We ran r²SCAN on Ca3PI3 (I4132) and found that its bulk elastic modulus is 24 GPa.

We ran HSE06 on In2TeSe4 (I4/m, tetragonal) and found that its theoretical energy gap is 2.0 eV.

We ran HSEsol on Ca2SnSe4 (Cmmm, orthorhombic) and found that its net spin moment is 0.0 μ_B/atom.

We ran RPBE on the (110) surface of Pd4ZnSi (Pnma) and found that its work function Φ is 4.4 eV.

When a neutral missing O atom in Sr5Nb5O17 (Pnnm, orthorhombic) is calculated with r²SCAN, the total magnetic moment change ΔM upon vacancy formation is 0.00 Bohr magnetons.

We ran r2SCANh on Mg8Cd3SnS12 (P1, triclinic) and found that its volume is 24 Å^3/atom.

When Fe3Ni8 (Cmmm, orthorhombic) is calculated with r²SCAN, the density is 8.84 g/cm^3, the decomposition energy (negative if stable) is 3 meV atom⁻¹, the E_coh is 4.78 eV/atom and the electronic density of states at the Fermi level N(EF) is 0.63 per eV per atom.

When the Cl interstitial in high-temperature Ru2Ge3 is calculated with r²SCAN, the change in cell volume induced by one extra chlorine atom is 18.7 Å^3 and the Δμ_tot of the cell upon incorporation of a single Cl atom is 0.00 Bohr magnetons.

We ran r²SCAN on HfTa3C2 (P-3m1, trigonal) and found that its surface energy of the most stable facet and termination in the C-rich limit is 2.63 J m⁻² and its work function of the most stable termination of the lowest-energy surface in the C-rich limit is 4.76 eV.

When S at the Br position in SmBi2O4Br (P4/mmm, tetragonal) is calculated with the study of a defect (r2SCAN, against HSE06's band edges, with one trapped carrier's self-interaction removed), the defect formation energy E_f (EF at midgap, most favorable chemical potentials) is 1.19 eV.

We ran r²SCAN on Sc16MnAl47 (I4/mmm) and found that its ΔHf is -0.5 eV/atom.

We ran r²SCAN on the (211) surface of CdSnBi2 (I-42d) and found that its surface energy σ is 0.3 J m⁻².

We ran r2SCAN+rVV10 on a neutral missing Se atom in Bi3Te2Se (P-3m1, trigonal) (Se-rich limit) and found that its defect formation enthalpy ΔHf is 2.3 eV.

When Pr2Ru3Ge5 (Ibam, orthorhombic) is calculated with r²SCAN, the volume is 18 Å^3/atom. Experiment gives Pr2Ru3Ge5 (P4/mnc) a volume of 17.77 Å³/atom (298 K, diffraction).

We ran the study of a defect (r2SCAN, against HSE06's band edges) on the Ga interstitial in Cd2Ge2AsP3 (C2, monoclinic) and found that its defect formation energy E_f (EF at midgap, most favorable chemical potentials) is 3.12 eV and its midgap interstitial formation energy E_form relative to the elemental phase is 2.34 eV.

We ran r2SCAN+rVV10 on Pd2Cu2H (P4/mmm, tetragonal) and found that its density is 10.27 g/cm^3, its decomposition energy (negative if stable) is 17 meV atom⁻¹, its E_coh is 3.99 eV/atom and its electronic density of states at the Fermi level N(EF) is 0.26 per eV per atom.

When D019 Ti3In is calculated with r²SCAN, the volume is 18 Å^3/atom.

When BaSbF5 (Pbcm, orthorhombic) is calculated with r²SCAN, the bulk elastic modulus is 30 GPa.

When Al4SnO7 (Pmn21) is calculated with HSE06, the theoretical smallest valence-to-conduction band separation at the same k-point is 5.06 eV, the theoretical band gap in the presence of spin-orbit coupling is 4.66 eV, the density is 3.41 g/cm^3 and the decomposition energy (negative if stable) is 94 meV atom⁻¹.

We ran the study of doping limits (r2SCAN, against HSE06's band edges) on Y2CS (R-3m, rhombohedral) and found that its CBM energy minus n-type Fermi-level pinning energy is -1.40 eV.

When a (110)-oriented La3Ni4Ga4 surface (I-43m, cubic) is calculated with r²SCAN, the surface energy σ is 1.2 J m⁻².

We ran r²SCAN on a (112)-oriented V2FeGe surface (P42/mmc, tetragonal) and found that its work function Φ is 4.0 eV.

When LaPt4Ga6 (P-6m2) is calculated with r²SCAN, the volume is 17 Å^3/atom.

When a (10-13)-oriented D019 MoIr3 surface is calculated with r²SCAN, the work function Φ is 4.9 eV.

When a (101)-oriented KIn2Bi3 surface (P-421m, tetragonal) is calculated with r²SCAN (remark: on (101), next to Bi and K), the r2SCAN H2O* dissociation barrier is 1.19 eV, the kinetic barrier to dissociative adsorption of H2O gas with the r2SCAN meta-GGA is 0.63 eV, the r²SCAN co-adsorption energy of adjacent H2O fragments is 0.44 eV and the energy of the H2O dissociation transition state with the r2SCAN functional is 0.632 eV.

When a (001)-oriented Mg2PdAg surface (P4/mmm, tetragonal) is calculated with RPBE (remark: on the Mg side of (001), next to Mg and Pd), the RPBE energy barrier for dissociative chemisorption of H2(g) is 1.07 eV, the transition-state energy ETS for dissociative adsorption of H2 with the RPBE functional is 1.07 eV and the RPBE energy of H2 fragments coadsorbed on neighboring sites is 0.26 eV.

We ran r²SCAN on Ag16In8B8SeS31 (P1, triclinic) and found that its net spin moment is 0.0 μ_B/atom.

We ran r²SCAN on Bi7Al8W(BO3)16 (C2, monoclinic) and found that its bulk elastic modulus is 31 GPa.

When HgCdTeSe (R3m, rhombohedral) is calculated with r2SCAN+rVV10, the formation energy of the most stable exchange antisite pair is 0.13 eV.

We ran r2SCAN+U on Sr8HfTi7O24 (I4mm, tetragonal) and found that its net spin moment is 0.0 μ_B/atom.

We ran r²SCAN on the Se interstitial in Sc4HfN5 (Immm, orthorhombic) (remark: with one N atom pushed out of its site) and found that its change in cell volume induced by one extra selenium atom is 27.4 Å^3.

When cation-ordered wurtzite Zn3WN4 is calculated with HSE06 with spin-orbit coupling where it matters, at 300 K, the m*_DOS,e (HSE06) is 0.97 m0.